1. WO3 (space group P21/c): r2SCAN+U mass density 7.26 g/cc, decomposition energy ΔEd (compound minus competing phases) -57 meV atom⁻¹ [observed: WO3 (triclinic, P-1): density 7.16 g/cm³]
2. GePo (space group P2_13): r2SCAN+rVV10 elastic shear modulus 23 GPa, elastic modulus 56 GPa
3. (100)-oriented Sc2Zr8Ir9AuSb10 surface (space group Cm): r2SCAN+rVV10 (remark: may be polar) specific surface energy 1.92 J/m2
4. aluminium monosulfide (AlS) (space group Pnma): time-dependent r2SCAN energy loss at the strongest EEL peak by time-dependent density functional theory 17.5 eV
5. beta-iron tetraphosphide: AMSET without the carriers' screening of phonons (r2SCAN's bands fitted to HSE06's, with spin-orbit coupling) p-type carrier mobility at 600 K computed with AMSET 62 cm²/Vs, AMSET-calculated p-type power factor maximized over carrier concentration at 600 K 55.5 μW/(cm K²), p-type Seebeck coefficient S (10¹⁹ cm⁻³, 600 K, AMSET) 468 μV K⁻¹, peak p-type ZT at 600 K with an assumed lattice thermal conductivity 1.70, AMSET hole mobility along the second-best axis at 600 K 29 cm²/Vs, polar optical phonon scattering rate of holes in the pure crystal at 600 K 30.5 per ps
6. HoCrO3 (space group Pnma): PBEsol+U, of the electrons alone, at long wavelengths birefringence magnitude 0.051, n 2.334
7. Gd2AsO2 (space group P-1): HSE06 calculated lowest direct bandgap 1.11 eV
8. CoBO3 (space group P-31c): r2SCAN a-axis lattice thermal conductivity at room temperature (r2SCAN, phonon BTE) 54.42 W/m·K, lattice contribution to the thermal conductivity along b at room temperature (Boltzmann transport, r2SCAN meta-GGA) 54.42 W/m·K, phonon thermal conductivity along the c axis at room temperature from r2SCAN Boltzmann transport calculations 46.72 W/m·K, MFP below which phonons contribute 50% of κ_lat at room temperature (r²SCAN, BTE) 108.6 nm, isotope-pure κph at room temperature, averaged over directions (BTE, r2SCAN) 52.18 W/m·K, four-phonon contribution to the total scattering rate of heat-carrying phonons at room temperature (BTE, r2SCAN) 1.8 %
9. Na2Nd2TbTe2Se3 (space group R3m), wavelength: 633, thickness: 10: r2SCAN, from the optical spectrum intraband plasma frequency 2.28 eV
10. Li2FeRhO4 (space group Imma): r2SCAN+U volume per atom 9.2 A^3/atom
11. VO(PO4) (space group P4/n): r2SCAN+rVV10 mass density 3.51 g/cc, decomposition energy ΔEd (compound minus competing phases) -80 meV atom⁻¹, cohesive energy (E_coh) 5.72 eV atom⁻¹
12. thortveitite-type YPS: r2SCAN bulk modulus 148 GPa [observed: Y2Si2O7 (γ, P21/c): bulk modulus 112 GPa (ceramic)]
13. Al19CrO30 (space group P1): r2SCAN+U wavenumber of the softest optical phonon 100 cm⁻¹
14. Li3Nb3MoRu4Ge4 (space group R3m): HSE06 calculated energy gap 0.69 eV
15. Nb3V5O20 (space group P1): r2SCAN+U, of the electrons alone, at long wavelengths birefringence magnitude 0.236, n 2.215
16. PbIn2O4 (space group Pnma): HSE06 calculated lowest direct bandgap 3.42 eV
17. GaGe2Si4As (space group Pmm2), temperature: 300: r2SCAN phonon thermal conductivity along the c axis at room temperature from r2SCAN Boltzmann transport calculations 39.70 W/m·K
18. ScBeCF (space group R-3m): rev-vdW-DF2 formation energy per atom -1.74 eV atom⁻¹
19. orthorhombic LaGaO3 (space group Pnma), (121) surface: r2SCAN ionisation energy 6.40 eV
20. Ba3NbO6 (space group P1): r2SCAN (remark: the magnetic order is undecided) net magnetization 0.10 μB/atom
21. MgAl2S4 (space group R-3m): HSE06 calculated energy gap 3.00 eV [observed: MgAl2S4 (Pnma): optical gap 4.33 eV (at 13 K, by optical absorption, on a single crystal)]
22. RbSnBi (space group C222_1), temperature: 300: r2SCAN phonon thermal conductivity along the c axis at room temperature from r2SCAN Boltzmann transport calculations 0.26 W/m·K
23. ZnAs2 (space group Pna21), start: r²SCAN: GW (G0W0@r2SCAN) calculated energy gap 1.78 eV [observed: ZnAs2 (P21/c): band gap 1.05 eV (a direct gap, at an unstated temperature, from exciton absorption spectra)]
24. ruthenium monosilicide (RuSi) (space group F-43m): HSEsol formation energy per atom 0.27 eV atom⁻¹ [observed: RuSi (phase not stated): formation enthalpy -67 kJ/mol, or -0.347 eV/atom (298 K)]
25. (10-17)-oriented Y5Ni2Rh3 surface (space group R-3m): r2SCAN specific surface energy 1.31 J/m2
26. monoclinic potassium lutetium double tungstate: HSE06 calculated energy gap 5.07 eV
27. Hf2Zr2AsN4Br2 (space group R-3m): r2SCAN+D4 volume per atom 17.1 A^3/atom
28. CaCoTi2O6 (space group R3): r2SCAN+U mass density 4.32 g/cc, decomposition energy ΔEd (compound minus competing phases) 26 meV atom⁻¹
29. LiPd4O5 (space group P2/m): r2SCAN mass density 7.20 g/cc, cohesive energy (E_coh) 4.07 eV atom⁻¹, total DOS at the Fermi energy 0.313 per eV per atom
30. rocksalt zirconium(III) nitride (space group Fm-3m): r2SCAN+rVV10 volume per atom 12.0 A^3/atom [observed: volume 11.99 Å³/atom (diffraction)]
31. La3Ag (space group R-3c): r2SCAN+rVV10 net magnetization 0.00 μB/atom
32. Mg2CdO3 (space group P-3m1): phonons at Γ and the response to a field (r2SCAN) relative permittivity εr (static, AMSET input) 12.9, effective energy of the polar optical phonons 73 meV